Task: estimate the HSEsol result for GaAlAsSb(11-20) (P3m1, No. 156) (8.4 Å film).
Answer: calculated minimum direct energy gap 2.016 eV

Task: estimate the MACE-MPA-0+D3(BJ) (machine-learned potential) result for YScInN3 (P3m1).
Answer: GH 106.0 GPa, isotropic Young's modulus in the Voigt–Reuss–Hill (VRH) scheme 264.4 GPa, elastic tensor component C11 351.0 GPa, elastic tensor component C12 116.2 GPa, elastic tensor component C13 90.30 GPa and elastic tensor component C33 283.3 GPa

Q: What does AM05 give for CdZnO2 (P3m1, No. 156)?
A: The volume per atom is 14.0 A^3/atom.

Task: estimate the PBE+D4 result for an isolated sheet of In2TeSe (R3m, No. 160) (2 layers) (remark: doubtful).
Answer: conduction band minimum below the vacuum level 4.27 eV

Q: What does PBE+D3(BJ) give for a Te substitutional on I in SbSI (Pnma, No. 62) (1 in 8)?
A: The lattice parameter a is 8.432 angstrom, the b-axis lattice constant is 4.055 angstrom, the c-axis length is 10.00 angstrom, the average distance from the dopant site to its 2 nearest neighbors is 3.007 angstrom and the volumetric strain based on volume per atom is -1.081 %.

Q: What does GGA-PBEsol give for PdTeSe(11-20) (P3m1, No. 156) (7.9 Å film)?
A: The vacuum work function is 4.74 eV.

Task: estimate the MACE-MPA-0 (machine-learned potential) result for a neutral missing C atom in In2CTe (R3m, No. 160) (28-atom cell, from the pure elements).
Answer: E_f -2.30 eV

Q: What does GGA-PBE give for defect chalcopyrite CdGa2Se4?
A: The volume per atom is 27.0 A^3/atom.
In the lab, it shows a volume of 25.28 Å³/atom (diffraction).

Task: estimate the HSE result for beta-Sn3N4(0001) (5.2 Å film).
Answer: calculated minimum direct energy gap 0.978 eV
Experimentally, bulk Sn3N4 (γ, spinel, Fd-3m) has a band gap of 1.55 eV.

Q: What does LAK give for MgGeP2 (I-42d)?
A: The calculated bandgap energy is 2.10 eV.
Measurements on MgGeP2 (sphalerite, F-43m) find a band gap of 2.0 eV.

Q: What does DFT-LDA give for a neutral missing Si atom in SnSiO4 (Cmmm, No. 65) (under +1.5% of biaxial strain in the (001) plane ({001} on the underlying tetragonal axes), 24-atom cell, from the pure elements) (remark: doubtful: it includes the strain energy of another functional's geometry)?
A: The E_f is 13.77 eV.

Task: estimate the TPSS result for neutral Li at an interstitial site in Cd3ZnS4 (P1, No. 1) (32-atom cell).
Answer: calculated max. energy gap near EF 1.475 eV and calculated energy separation between the highest filled and lowest empty states 0.000 eV

Q: What does GGA-PBE give for the (110) surface of Ba2ZnMoO6 (Fm-3m) (11.6 Å film)?
A: The γ_surf is 0.69 J/m^2.

Task: estimate the GGA-PBE result for C54 TiSi2 (Fddd) (remark: doubtful: it includes the strain energy of another functional's geometry).
Answer: ΔEf -0.55 eV per atom
In the lab, TiSi2 (Fddd) shows a formation enthalpy of -0.62 eV/atom (orthorhombic).

Q: What does r²SCAN give for Cr2FeCoO6 (R3, No. 146)?
A: The maximum site-projected spin moment is 3.875 μB.

Task: estimate the GGA-PBE result for CaZn2Sb2(11-20) (P-3m1, No. 164) (6.7 Å film).
Answer: mean nearest-neighbour distance 2.778 angstrom, distance between the top and bottom atomic planes of the slab 4.943 angstrom and shortest interatomic distance 2.671 angstrom